[DFT-r2SCAN] ZrPtGa [P-62c, hexagonal]: G = 82 GPa, elastic modulus = 211 GPa
[DFT-HSE06] wolframite InTaO4 [P2/c]: calculated bandgap energy = 5.34 eV
[the study of a defect (r2SCAN, against HSE06's band edges, with one trapped carrier's self-interaction removed)] zinc orthotitanate [Imma, orthorhombic], interstitial lithium: defect formation energy for a midgap Fermi level, minimized over the allowed atomic chemical potentials = 0.35 eV, formation energy of the interstitial with the Fermi level at midgap, referenced to the pure element = -1.72 eV
[the study of a defect (r2SCAN, against HSE06's band edges)] moganite (SiO2) [C2/c], N on O's site: defect formation energy for a midgap Fermi level, minimized over the allowed atomic chemical potentials = 2.40 eV
[DFT-r2SCAN] Zr5TiN6 [Cmcm], (010) surface: electron work function = 3.06 eV
[the RPA on formation and cohesion (on r2SCAN's orbitals)] LuZnFeO4 [R3m, rhombohedral] (remark: from ferromagnetic bcc Fe and O2 molecules): formation energy E_f at the RPA level = -2.42 eV per atom
[r2SCAN+rVV10] langasite-type La3Ga5SnO14: E_f = -2.70 eV per atom
[r2SCAN+rVV10] Li2SnI6 [P-31c, trigonal] (remark: with most of the surface rearranged): mean specific surface energy of the Wulff polyhedron = 0.17 J/m^2, relative area of the most exposed facet family in the Wulff construction = 51 %, Wulff shape flatness = 1, elongation of the equilibrium morphology = 1.004, degree of sphericity of the equilibrium crystal habit = 0.92, formation energy ΔEf for a 5 nm crystallite = -0.733 eV per atom
[r2SCAN+rVV10] Pd4Cu3Sb [Pmma, orthorhombic], (001)-oriented surface: surface formation energy = 1.57 J/m^2
[the study of a defect (r2SCAN, against HSE06's band edges)] MgHgZn2S4 [I-42m], interstitial Al: defect formation energy for a midgap Fermi level, minimized over the allowed atomic chemical potentials = 2.69 eV, formation energy of the interstitial with the Fermi level at midgap, referenced to the pure element = 0.18 eV
[DFT-HSE06] ZrSnF6 [P2/c]: calculated bandgap energy = 5.06 eV
[RPA, on RPBE's structures] YHf2B6 [P6/mmm, hexagonal], (0001)-oriented surface, sites: 1: hydrogen adsorption energy in the random phase approximation = -1.18 eV
[r2SCANh] bismuth scandate [R3c, rhombohedral]: calculated minimum vertical gap between the valence and conduction bands = 4.41 eV, calculated band gap in the presence of spin-orbit coupling = 3.89 eV, D_calc = 7.28 g/cm³, energy relative to the most stable decomposition products = 31 meV per atom
[DFT-r2SCAN] ErPdIn [P-62m, hexagonal]: incompressibility = 100 GPa
[r2SCAN, of the electrons alone, at long wavelengths] monoclinic lithium stannate: index of refraction = 1.848, double refraction = 0.115
[DFT-r2SCAN] ScReSi [Pnma, orthorhombic]: D_calc = 9.00 g/cm³, energy relative to the most stable decomposition products = -35 meV per atom, crystal binding energy relative to isolated atoms = 6.11 eV per atom, DOS at EF = 0.38 per eV per atom
[DFT-r2SCAN] calcium tungstate [I41/a, tetragonal], (001)-oriented surface (remark: on (001), next to O and W): dissociative chemisorption energy of H2 with fragments on neighbouring sites at the r²SCAN level = 0.77 eV
[DFT-r2SCAN] YbAlB4 [Pbam, orthorhombic]: average volume per atom = 9.9 Å³/atom [measured: volume = 9.93 Å³/atom (298 K, diffraction)]
[DFT-r2SCAN] Ho6Ni2Ga [Immm, orthorhombic], (110)-oriented surface, spin-unpolarized: electron work function = 3.57 eV
[DFT-r2SCAN] Th4GeSe3 [I4/mmm, tetragonal]: elongation of the equilibrium morphology = 1.1, Wulff shape flatness = 1, relative area of the most exposed facet family in the Wulff construction = 68 %, mean specific surface energy of the Wulff polyhedron = 0.76 J/m^2, formation energy ΔEf for a 5 nm crystallite = -1.378 eV per atom, area fraction of {001} facets in the Wulff shape = 31.1 %
[DFT-r2SCAN] Y3Au3Sb4 [I-43d, cubic]: D_calc = 9.18 g/cm³, energy relative to the most stable decomposition products = -44 meV per atom, crystal binding energy relative to isolated atoms = 4.21 eV per atom [measured: density = 9.35 g/cm³ (directly measured density)]
[DFT-HSE06] Al4SnC4 [P63mc]: calculated bandgap energy = 1.44 eV
[DFT-r2SCAN] Th4GeSb3 [P2/c, monoclinic]: E_f = -1.08 eV per atom
[DFT-r2SCAN] Zr6CoSn2 [P-62m, hexagonal]: average volume per atom = 21.4 Å³/atom
[r2SCAN+rVV10] Cs2Sr3Cl8 [C2/m, monoclinic], interstitial cobalt (remark: for that concentration alone, with the framework broken): Eb of one added Co atom = -3.72 eV
[DFT-r2SCAN] YAuBi [F-43m, cubic]: incompressibility = 73 GPa
[r2SCAN+rVV10] AgIn32As7P24 [Cmm2, orthorhombic]: average volume per atom = 26.1 Å³/atom
[DFT-r2SCAN] Na2HgO2 [I4/mmm, tetragonal]: D_calc = 6.06 g/cm³, energy relative to the most stable decomposition products = -143 meV per atom, crystal binding energy relative to isolated atoms = 2.87 eV per atom
[r2SCAN with independent particles and HSE06's gap, at long wavelengths] CdSnO3 [Pnma], gap: HSE06, wavelength: 589, thickness: 500: zero-frequency IPA refractive index n(0) = 2.04, zero-frequency birefringence at the independent-particle level = 0.009
[r2SCAN+rVV10] calcite-type gallium borate, (10-14)-oriented surface: surface formation energy = 1.10 J/m^2
[HSE06+D3] Ba2Bi2O2Te3 [C2/m, monoclinic]: calculated minimum vertical gap between the valence and conduction bands = 1.72 eV, calculated band gap in the presence of spin-orbit coupling = 0.92 eV, D_calc = 7.19 g/cm³, energy relative to the most stable decomposition products = -58 meV per atom
[DFT-r2SCAN] strontium orthoborate [C2/m, monoclinic]: average volume per atom = 13.3 Å³/atom [measured: Sr3(BO3)2 (R-3c): volume = 13.48 Å³/atom (diffraction)]